DFT results

Within B3LYP, LaNi [#63] is found to have a volume of 24 Å³ per atom.
Within evGW0, SrHI3O9 [#14] (on the r2SCAN structure) is found to have a theoretical least direct gap of 5.61 eV.
Within r2SCAN+D3, FeAl [Pm-3m] is found to have a spin moment of Fe of 2.18 μB. When it is measured, the ordered moment is 0 μB (for Fe).
Within revTPSS, cubic Cs2KMnF6 is found to have a volume of 19 Å³ per atom.
Within r2SCAN with independent particles and G0W0's gap, where absorption reaches 1 per μm, chalcopyrite-type zinc germanium phosphide (on the r2SCAN structure) (remark: by direct transitions alone, 0.44 eV above the indirect gap) is found to have a theoretical optical gap of 2.43 eV. When ZnGeP2 (I-42d) is measured, the band gap is 2.2 eV.
Within r2SCANh, cesium silver antimony chloride double perovskite [#225] is found to have a volume of 31 Å³ per atom. In the lab, Cs2AgSbCl6 (Fm-3m) shows a volume of 30.32 Å³/atom (213 K, diffraction).
HfAu2 [#139] was studied in GGA-PBEsol, where its net magnetic moment equals 0.0 μB per atom.
L12 LuPt3 was studied in HSE06, corrected for spin-orbit coupling, where its formation energy equals -1.1 eV per atom.
NaCl-type barium telluride was studied in HSE, where its lattice constant a equals 7.047 Å. In the lab, it shows a = 6.99 Å (powder, X-ray diffraction).
Within optB88-vdW, EuPO4 (europium phosphate) [#14] is found to have a net magnetic moment of 1.0 μB per atom.
Within GGA-PBEsol, bcc barium is found to have a volume of 58 Å³ per atom. In the lab, Ba (Im-3m) shows a volume of 63.44 Å³/atom (300 K, diffraction).
Within GGA-PBE, Cu2ZnGeSe4 (copper zinc germanium selenide) [#82] is found to have a lattice constant a of 5.663 Å and a lattice constant c of 11.267 Å. When it is measured, a = 5.61 Å (X-ray diffraction).
monoclinic CuMnO2 was studied in BLYP, where its bulk modulus equals 84 GPa. In the lab, it shows a bulk modulus of 116 GPa (monoclinic distorted delafossite, powder, synchrotron XRD in diamond anvil cell).
ICl (iodine monochloride) [#14] was studied in r2SCAN0, where its formation energy equals -0.2 eV per atom. Experiment gives it a formation enthalpy of -33.6 kJ/mol.
Within HSE, tetragonal thallium indium ditelluride is found to have a formation energy of -0.5 eV per atom.
B2 nitinol was studied in optB86b-vdW, where its formation energy equals -0.4 eV per atom. When it is measured, the formation enthalpy is -15.9 kcal/mol, or -0.345 eV/atom (CsCl type, 298 K).
GaBr3 [P21/c] was studied in HSE, where its formation energy equals -1.0 eV per atom. Experiment gives GaBr3 (phase not stated) a formation enthalpy of -92.4 kcal/mol (298 K).
Within r2SCAN-L, HgCl (mercurous chloride) [#139] is found to have a lattice constant a of 4.534 Å and a lattice constant c of 11.111 Å. When HgCl (I4/mmm) is measured, a = 4.478, c = 10.91 Å (calomel, tetragonal).
Within optB88-vdW, D03-ordered triiron aluminide is found to have a formation energy of -0.2 eV per atom. As measured, Fe3Al (Fm-3m) has a formation enthalpy of -78 kJ/mol (assessed experimental data).
2H-tungsten diselenide [#194] was studied in optB86b-vdW, where its volume equals 21 Å³ per atom. Experimentally, it has a volume of 20.26 Å³/atom (diffraction).
Within DFT-LDA, magnesite (magnesium carbonate) is found to have a bulk modulus of 126 GPa. Measurements on MgCO3 (R-3c) find a bulk modulus of 112 GPa (magnesite, isothermal).
Within PBE+D3, ScAu [Pm-3m] is found to have a volume of 19 Å³ per atom. In the lab, it shows a volume of 19.14 Å³/atom (diffraction).
Within optB88-vdW, orthorhombic CaZrO3 [Pnma] is found to have an isotropic shear modulus of 89.3 GPa, an isotropic Young's modulus of 225 GPa, an isotropic Poisson's ratio of 0.261, an elastic constant C11 of 300 GPa, an elastic constant C12 of 88.2 GPa and an elastic constant C13 of 115 GPa. In experiments on it, the Young's modulus is 180 GPa (ceramic).
Within PBE+U, KFeO2 (potassium ferrite) [#61] is found to have a formation energy of -1.8 eV per atom. When it is measured, the formation enthalpy is -691 kJ/mol (298 K, thermochemical tables).
EuIr2Si2 [#139] was studied in GGA-PBE, where its formation energy equals -1.0 eV per atom.
Within GGA-PBEsol, LiNO3 (lithium nitrate) [#167] is found to have a formation energy of -1.1 eV per atom. When it is measured, the formation enthalpy is -115.47 kcal/mol (298 K).
Within r2SCAN+rVV10, Magnéli phase W10O29 is found to have a spin moment of W of 0.00 μB.
CuCrO2 [R-3m] was studied in PBE0 (remark: without LO-TO splitting), where its highest zone-center phonon frequency equals 717 cm⁻¹. Measurements on it find a highest zone-centre phonon of 703 cm⁻¹ (3-layer polytype, powder, Raman).
Within revPBE, Reuss's bound, as under hydrostatic pressure, alunite (KAl3(SO4)2(OH)6) is found to have a bulk modulus of 27 GPa.
Within rev-vdW-DF2, LiAlSi2O6 [#15] is found to have a lattice constant a of 9.561 Å, a lattice constant b of 8.415 Å, a lattice constant c of 5.251 Å and a cell angle β of 110.44 degrees. Experimentally, it has a = 9.474, b = 8.39, c = 5.219 Å (powder, 295 K, X-ray diffraction, on the paper's own axes).
Mg2Pb [Fm-3m] was studied in MS2, where its isotropic shear modulus equals 25.3 GPa, its isotropic Young's modulus equals 62.5 GPa, its isotropic Poisson's ratio equals 0.238, its elastic constant C11 equals 68.3 GPa, its elastic constant C12 equals 25.4 GPa and its elastic constant C13 equals 25.4 GPa. As measured, Mg2Pb (Fm-3m) has a shear modulus of 28.3 GPa, a Young's modulus of 68.2 GPa, a Poisson's ratio of 0.21, a C11 of 71.7 GPa and a C12 of 22.1 GPa.
Tl2Hg3Te4 [C2/c] was studied in r2SCANh, where its lattice constant a equals 13.052 Å, its lattice constant b equals 7.381 Å, its lattice constant c equals 14.283 Å and its cell angle β equals 116.94 degrees.